Pd₅Sn (C2/m); r2SCAN meta-GGA; mean distance between the palladium site and the 12 closest atoms: 2.805 Å
BaPdSn2 (R-3m); DFT-LDA; volume per atom: 26.9 A^3/atom
InGaB2As4 (Amm2); AM05; volume per atom: 19.0 A^3/atom
GaAs (P4₂/mnm), biaxial ε∥ = +2.4%, (001) plane; DFT (PBEsol) (remark: without LO-TO splitting); highest Γ-point phonon frequency: 272 cm⁻¹ [experiment: unstrained GaAs (F-43m): highest zone-centre phonon 269 cm⁻¹ (far-infrared ellipsometry)]
In3GaTeSe3 (Pm); r2SCAN meta-GGA; theoretical density: 5.723 g/cm3; ⟨dNN⟩: 2.625 Å; unit-cell edge length a: 4.986 Å; lattice constant b: 4.135 Å; cell parameter along the c axis: 10.96 Å; angle β between the conventional lattice vectors a and c: 90.33 degrees
NaYOsH6 (F-43m); DD-RSH-CAM; calculated electronic band gap: 5.00 eV
Ca₄AlAs (P4/mmm); DFT (PBEsol); stiffness matrix element C33: 69.38 GPa; stiffness matrix element C44: 14.66 GPa; direction-averaged Drude plasma frequency: 1.631 eV; Drude ħω_p (ab-plane component): 1.721 eV; c-axis Drude plasma frequency: 1.431 eV; orientationally averaged ρλ figure of merit: 43.36 10⁻¹⁶ Ω m²
CdHg₃ZnS₅ (Imm2), under 2 GPa; DFT-LDA (remark: doubtful: the gap is so narrow that the bands may be crossed or inverted); calculated Eg^dir: 0.064 eV